| Compound | Space group | System | Method | Remark | Computed E$_{g}$ [eV] | observed |
|---|---|---|---|---|---|---|
| NiNa$_{2}$GeO$_{4}$ | P-3m1 | - | DFT-PBE | - | 0.00 | - |
| α-tungsten diphosphide | - | +3% uniaxial strain along [001] | r2SCAN+rVV10 | - | 0.00 | unstrained WP2 (Cmc21): band gap 0 eV (a metal, no gap) |
| tetragonal zirconia | - | +1.5% biaxial strain in the (110) plane, other dimensions held | HSE06@PBE | - | 6.00 | unstrained ZrO2 (tetragonal, P42/nmc): band gap 5.8 eV |
| rhombohedral BaTiO3 | R3m | - | r2SCAN0 | - | 5.05 | BaTiO3 (perovskite, P4mm): band gap 3.22 eV |
| rhombohedral BiFeO3 | R3c | at 2.5 GPa | DFT-PBEsol | - | 0.76 | - |
| PtCo$_{2}$Fe | P2/m | +3.38% shear strain between [010] and [100] | DFT (LDA) | - | 0.00 | - |
| HgCd$_{4}$S$_{5}$ | Imm2 | +3% biaxial strain in the (001) plane | HSE06+D3(BJ) | - | 1.61 | - |
| Ga3PAs2 | I-4m2 | - | hybrid DFT (HSE06) | - | 1.48 | - |
| Pr₃AlC | Pm-3m, #221 | - | PBE+U | - | 0.00 | - |
| Li5NCl2 | R-3m | -0.75% uniaxial strain along [1-100] | hybrid DFT (HSE06) | - | 3.11 | - |
| marcasite iron disulfide | - | +1.6% uniaxial strain along [001] | GW (G₀W₀@PBE) | - | 0.62 | - |
| Al$_{2}$Ga$_{3}$InN$_{6}$ | P3m1 | - | PBE+D3 | - | 1.07 | - |
| GaGeN$_{2}$ | P6$_{3}$/mmc | - | rev-vdW-DF2 | - | 0.00 | - |
| RuCo2PdSi8 | Pmmm | at 16 GPa | optB88-vdW | - | 0.00 | - |
| Cu$_{2}$AuAgLa$_{4}$Se$_{8}$ | P2 | -3% uniaxial strain along [010] | DFT-PBEsol | - | 0.90 | - |
| h-BN | P63/mmc | +2% uniaxial strain along [11-20], other dimensions held | LDA (VWN) | - | 3.29 | unstrained BN (hexagonal, P63/mmc): band gap 6.4 eV (approximate) |
| Ti$_{4}$Zr$_{3}$N$_{7}$ | Immm | -3% biaxial strain in the (100) plane, other dimensions held | DFT-PBEsol | - | 0.00 | - |
| alpha-cesium tin iodide | Pm-3m | +2% uniaxial strain along [001] | DFT (LDA) | - | 0.33 | - |
| AuCuSn2 | P-3m1 | -2.4% uniaxial strain along [0001] | DFT-PBE | - | 0.00 | - |
| cesium iodide | Fm-3m | - | GW (G₀W₀@PBE) | - | 5.99 | CsI (phase not stated): band gap 6.2 eV (Tl-activated, approximate) |
| B1 aluminum nitride | - | +0.8% biaxial strain in the (111) plane | PBE+D2 | - | 4.30 | unstrained AlN (P63mc): band gap 6.1 eV |
| CuLaSTe | P2$_{1}$/c | - | PBE+D3 | - | 0.39 | - |
| SnSi$_{5}$C$_{6}$ | P3m1 | - | DFT-PBE | - | 0.94 | - |
| MoWS$_{3}$Se | P3m1 | - | optB88-vdW | - | 0.88 | - |
| Mo2SSe2Te | P3m1 | P3m1 order with 8% unlike pairs | PBE0 | - | 1.68 | - |
| CuAu-ordered AlGaAs$_{2}$ | - | -3% uniaxial strain along [100] | DFT (LDA) | - | 0.71 | - |
| CuNiTi | I4mm | +1% uniaxial strain along [110] | DFT-PBE | - | 0.00 | - |
| Sn$_{8}$Ni$_{3}$Co | P4/mmm | - | DFT-PBE | - | 0.00 | - |
| Cu$_{3}$Au$_{7}$ | C2 | -1.5% biaxial strain in the (100) plane | DFT-PBE | - | 0.00 | - |
| TiGeSi$_{2}$O$_{8}$ | Immm | -1% biaxial strain in the (100) plane | hybrid DFT (HSE06) | - | 3.42 | - |
| rutile HfO2 | P42/mnm | - | GW (G₀W₀@PBEsol) | - | 5.65 | HfO2 (phase not stated): band gap 5.8 eV (approximate) |
| PbGe2Se3 | P-3m1 | - | DFT-PBE | doubtful: the gap is so narrow that the bands may be crossed or inverted | 0.06 | - |